(11-20) Cd2KRbAs2 surface [P-3m1, No. 164], 6.8 Å thin film / DFT-HSE06 / ionization energy 4.2 eV
manganese dibromide [P63mc, No. 186], 2D sheet, N = 2 layers / rev-vdW-DF2 / ionization energy 6.1 eV
(11-20) YH2Cl surface [P6/mmm, No. 191], 7.6 Å thin film / DFT-PBEsol / ionization energy 5.1 eV
(10-10) wurtzite cadmium(II) selenide surface, 11.2 Å thin film / r2SCAN+D4 / ionization energy 6.0 eV; vs experiment: CdSe (P63mc): ionisation energy = 6.62 eV (photoemission)